Calculated properties

revTPSS run on LaHfNO2 [Pmma, no. 51], under 6 GPa pressure finished: calculated direct gap Eg,dir = 1.250 eV; vs measured: LaHfNO2 (Pnma) at ambient pressure: band gap 3.35 eV
GGA-PBEsol run on RuCo2NiSi8 [P2/m, no. 10] finished: volume per atom = 13.2 Å3/atom
GFN1-xTB (tight binding) run on 2H-GaAs finished: GH = 29.97 GPa, isotropic Young's modulus in the Voigt–Reuss–Hill (VRH) scheme = 76.21 GPa, stiffness matrix element C11 = 98.91 GPa, stiffness matrix element C12 = 38.05 GPa, stiffness matrix element C13 = 27.23 GPa, stiffness matrix element C33 = 117.2 GPa; vs measured: GaAs (F-43m): shear modulus 46.6 GPa, Young's modulus 119 GPa (single crystal)
HSE06@PBE run on Mg3Zn2O5 [C2/m], +1.6% biaxial strain in the (001) plane finished: calculated VBM–CBM gap = 4.08 eV
GGA-PBEsol run on ScNbGe4 [I422, no. 97] finished: average DOS within approximately ±0.2 eV of the Fermi level = 0.392 states/eV per atom
PBE0 run on WS2 [P63/mmc, no. 194], under uniaxial strain of +2% in the [11-20] direction (remark: doubtful: it includes the strain energy of another functional's geometry) finished: ΔE vs. the undeformed cell = 6.322 meV per atom
r2SCAN+D3(BJ) run on PbGeP2 [P3m1] finished: ΔEf = 0.08 eV/atom
PET-MAD-S 1.6 (machine-learned potential) run on Ga4PAs3 [Amm2] finished: bulk elastic modulus = 66 GPa
GGA-PBEsol run on SrCo2P2 [I4/mmm, no. 139], under uniaxial strain of -0.8% in the [001] direction finished: average DOS within approximately ±0.2 eV of the Fermi level = 0.733 states/eV per atom, spin polarisation near the Fermi level = 28.72 %, largest local spin magnetic moment μ_spin = 0.332 Bohr magnetons, ΔE vs. the undeformed cell = 0.135 meV per atom
SCAN run on Ca3Hf3Sn2C2 [P-4m2, no. 115] (remark: doubtful: it includes the strain energy of another functional's geometry) finished: ΔEf = -0.40 eV/atom
PET-OMat-S (machine-learned potential) run on Fe2GeS4 [Fd-3m, no. 227] finished: volume per atom = 16.6 Å3/atom
GGA-PBEsol run on Hg2MgZnS4 [P3m1, no. 156], P3m1 ordering, 10% unlike pairs finished: mass density = 5.556 g/cm^3, mean nearest-neighbour (NN) spacing = 2.438 angstrom, lattice parameter a = 4.020 angstrom, length of lattice vector c = 26.44 angstrom